Task: estimate the rVV10 result for TaCl₅ (tantalum(V) chloride) (space group C2/m).
Answer: atomic volume 26 Å³ per atom
As measured, TaCl5 (C2/m) has a volume of 26.38 Å³/atom (193 K, diffraction).

Q: What does BLYP give for CuSO4 (space group Pnma)?
A: The atomic volume is 13 Å³ per atom.
In experiments on it, the volume is 11.36 Å³/atom (diffraction).

Q: What does r2SCAN+D4 give for La₃Si₂ (space group P4/mbm)?
A: The atomic volume is 28 Å³ per atom.

Task: estimate the DFT-PBEsol result for Tl₆SeI₄ (thallium selenide iodide) (space group P4/mnc).
Answer: atomic volume 36 Å³ per atom
When it is measured, the volume is 37.04 Å³/atom (diffraction).

Task: estimate the vdW-DF3-opt2 result for CdI2-type manganese diiodide.
Answer: atomic volume 32 Å³ per atom

Task: estimate the DFT-PBEsol result for phenacite-type trigermanium tetranitride.
Answer: atomic volume 12 Å³ per atom

Q: What does AM05 give for B2 ScCu (space group Pm-3m)?
A: The atomic volume is 17 Å³ per atom.
Experiment gives it a volume of 17.26 Å³/atom (diffraction).

Q: What does PBE0 give for zinc-blende gallium(III) antimonide (space group F4̄3m)?
A: The atomic volume is 29 Å³ per atom.

Q: What does optB86b-vdW give for Hg₃AsS₄Br (space group P6₃mc)?
A: The atomic volume is 25 Å³ per atom.

Task: estimate the rVV10 result for diaspore (AlO(OH)) (space group Pnma).
Answer: atomic volume 8 Å³ per atom
In the lab, it shows a volume of 7.37 Å³/atom (diffraction).

Task: estimate the DFT-r2SCAN result for CrF₂ (chromous fluoride) (space group P2₁/c).
Answer: atomic volume 13 Å³ per atom
As measured, it has a volume of 12.96 Å³/atom (diffraction).

Task: estimate the r2SCAN0 result for NiWO₄ (nickel tungsten oxide) (space group P2/c).
Answer: atomic volume 11 Å³ per atom
When it is measured, the volume is 10.65 Å³/atom (diffraction).